Simulation summary

formula & symmetry & case & theory & remark & result & experimental value \\
\hline
CaFeCl5 & C2/c, No. 15 & - & HISS & not the ground state & largest spin moment on one atom 4.247 μB & - \\
MgMnSe2 & P-4m2 & - & r²SCAN & - & largest spin moment on one atom 4.316 μB & - \\
Sr2NiWO6 & I4/m, No. 87 & uniaxially strained by +2% along [001] & HSEsol & - & largest spin moment on one atom 1.729 μB & unstrained Sr2NiWO6 (tetragonal B-site ordered double perovskite, I4/m): ordered moment = 1.9 μB (for Ni, 1.5 K, neutron powder diffraction) \\
LiCuVF6 & P312 & - & HSE & doubtful & largest spin moment on one atom 1.713 μB & - \\
VZrS2Se2 & P-3m1, No. 164 & under 1 GPa & DFT-LDA & - & largest spin moment on one atom 0.802 μB & - \\
Cs2FeBrF6 & I4/mmm, No. 139 & in the ferromagnetic phase & GGA-PBEsol & - & largest spin moment on one atom 4.047 μB & - \\
Na2HgMnCl6 & R3, No. 146 & - & r²SCAN & - & largest spin moment on one atom 4.382 μB & - \\
wolframite-type NiMoO4 & - & - & AM05 & - & largest spin moment on one atom 1.460 μB & NiMoO4 (C2/m): ordered moment = 1.62 μB (for Ni, 1.5 K, neutron powder diffraction) \\
RbCaVI2Cl4 & C2, No. 5 & ferromagnetic (001) planes stacked antiferromagnetically & HSE & - & largest spin moment on one atom 1.907 μB & - \\
Fe2TlTe3 & Cmcm, No. 63 & parallel magnetic moments & HSEsol & - & largest spin moment on one atom 2.949 μB & - \\
CrSn2O6 & P42/mnm & -2.4% uniaxial strain along [110] & v2-sregTM & - & largest spin moment on one atom 1.944 μB; median energy of the optical transitions 4.939 eV & - \\
BaCr2O5 & Pmmn, No. 59 & uniaxially strained by +3% along [001] & GGA-PBEsol & doubtful: the result may have an error that comes from the set-up or the analysis & largest spin moment on one atom 1.475 μB & - \\
Ti3CoS6 & R3, No. 146 & ordered R3 structure with 45% unlike-atom pairs & HSE & doubtful & largest spin moment on one atom 2.400 μB & - \\
Ag2CoGeSe4 & Pmn21, No. 31 & up-down-up-down spin configuration & HISS & - & largest spin moment on one atom 2.460 μB & - \\
Mg2NiGaO6 & R3, No. 146 & - & optB86b-vdW & - & largest spin moment on one atom 0.227 μB & - \\
Cs2MnCl5Br & I4mm, No. 107 & parallel magnetic moments & GGA-PBEsol & - & largest spin moment on one atom 2.856 μB & - \\
RbMnBi & P4/nmm, No. 129 & - & r2SCAN+rVV10 & - & largest spin moment on one atom 4.284 μB & ordered moment = 4.24 μB (powder, for Mn, 4.2 K, neutron diffraction) \\
Ti4TaCrC4 & P3m1 & - & HSE & doubtful & largest spin moment on one atom 2.555 μB & - \\
UNCl & P4/nmm, No. 129 & uniaxially strained by +3% along [001] & v2-sregTM & - & largest spin moment on one atom 1.955 μB & - \\
USbS & I4/mmm, No. 139 & - & HISS & - & largest spin moment on one atom 2.167 μB & - \\
PbFe4As10O22 & P-1 & -1% biaxial strain in the (001) plane & HSE & not the ground state & largest spin moment on one atom 4.203 μB & - \\
H2NiO2 & P-3m1 & - & HSE & - & largest spin moment on one atom 1.732 μB & ordered moment = 2 μB (beta, brucite type, powder, for Ni, neutron diffraction) \\
CuS2C2O6H6 & P-1 & - & PBE0 & - & largest spin moment on one atom 0.782 μB & - \\
cubic RbNiF3 & Pm-3m, No. 221 & - & LAK & - & largest spin moment on one atom 1.736 μB & - \\